Simulation summary

[DFT (LDA)] Ti2CrCN2 (space group P-3m1), -2.25% biaxial strain in the (11-20) plane: net magnetization = 0.36 μB per atom
[HSE06@PBE] Ga4AlBN6 (space group Cm): theoretical band gap = 3.83 eV
[DFT-PBE] Pt3Se5Te3Zr (space group P3m1, #156): N(E) within ~0.4 eV of EF = 0.335 states/eV per atom
[DFT-PBE] ZrV6Sb6 (space group P6/mmm): maximum local spin moment = 0.000 μB
[GW (G₀W₀@PBE)] h-BN (space group P63/mmc, #194): theoretical band gap = 4.92 eV; vs experimental value: band gap 5.8 eV (hexagonal, direct)
[DFT (LDA)] FeMnTe2 (space group P-3m1, #164), uniaxially strained by +1% along [0001]: mean Fermi speed = 2.947 10⁵ m/s, maximum local spin moment = 3.422 μB
[rVV10] demicheleite-(Br) (BiBrS) (space group Pnma, #62): V/N = 28.2 A^3/atom; vs experimental value: volume 26.00 Å³/atom (diffraction)
[DFT-PBE] CoMnNi6 (space group R-3m, #166): N(E) within ~0.2 eV of EF = 1.294 states/eV per atom, electron spin polarization in an energy window around EF = -39.27 %, maximum local spin moment = 3.163 μB
[DFT-PBEsol] Al2Co4NbTi (space group P-4m2, #115), -1% (001) biaxial strain (remark: doubtful: the average over energy may be far from the value at the Fermi level itself, and can even change the other way): N(E) within ~0.2 eV of EF = 0.885 states/eV per atom
[DFT (LDA)] Cu: C44 = 95.32 GPa; vs experimental value: C44 75.4 GPa (at room temperature, by averaging published measurements, on single crystals)
[MACE-MPA-0 (machine-learned potential)] BaO6PbZr2 (space group Amm2, #38) (remark: without LO-TO splitting): highest optical phonon frequency at Γ = 701 1/cm
[PBE+D3(BJ)] AlAs2B (space group P-6m2, #187): ρ_calc = 3.703 g/cm3, ⟨dNN⟩ = 2.193 Å, unit cell dimension a = 3.799 Å, lattice parameter c = 6.733 Å, average distance from the As site to its 3 nearest neighbors = 2.193 Å
[TPSS] Cs2I6Sn double perovskite, uniaxially strained by -1.5% along [111]: electron effective mass m* = 0.27 m_0
[DFT-PBEsol] OSTa (space group Cmmm, #65): ρ_calc = 8.390 g/cm3, ⟨dNN⟩ = 2.170 Å, unit cell dimension a = 6.713 Å, cell length b = 8.508 Å, lattice parameter c = 3.174 Å, average Ta-site bond length (first coordination sphere) = 2.051 Å
[PBE+D3(BJ)] S2Sn (space group Fd-3m, #227): unit cell dimension a = 10.34 Å, ρ_calc = 4.396 g/cm3, ⟨dNN⟩ = 2.577 Å, minimum Sn–neighbor distance d_min = 2.577 Å; vs experimental value: S2Sn (berndtite, P-3m1): density 4.5 g/cm³ (synthetic)
[HSE06@PBE] Pb2Se4Si (space group P21/c, #14), -1.5% (001) biaxial strain: theoretical minimum direct energy gap = 1.852 eV
[DFT-PBEsol] In6Se (space group R-3m, #166): formation energy = 0.06 eV per atom
[DFT-r2SCAN] HgMgTe4Zn2 (space group P-4m2, #115): V/N = 31.5 A^3/atom
[EAM (force field)] TiW (space group Cmmm), +1.5% uniaxial strain along [010]: ΔE vs. the undeformed cell = 2.874 meV/atom, σ (uniaxial, tension positive) = 3.623 GPa
[DFT-PBEsol] SnSi3Ge4 (space group P3m1), +1% biaxial strain in the (11-20) plane: N(E) within ~0.2 eV of EF = 0.049 states/eV per atom, ΔE vs. the undeformed cell = 2.098 meV/atom, avg. in-plane stress (+ = tension) = 1.524 GPa
[DFT-PBEsol] GaIn2P3 (space group I-4m2, #119): theoretical minimum direct energy gap = 0.763 eV
[MACE-MPA-0 (machine-learned potential)] MoReTe4 (space group Cm) (remark: doubtful: it includes the strain energy of another functional's geometry): formation energy = -0.12 eV per atom
[DFT (LDA)] fluorite-type PtAl2 (space group Fm-3m): N(E) within ~0.2 eV of EF = 0.397 states/eV per atom, mean Fermi speed = 9.938 10⁵ m/s
[LAK] C2Hf2NTi (space group P-3m1, #164) (remark: doubtful: it includes the strain energy of another functional's geometry): formation energy = -1.34 eV per atom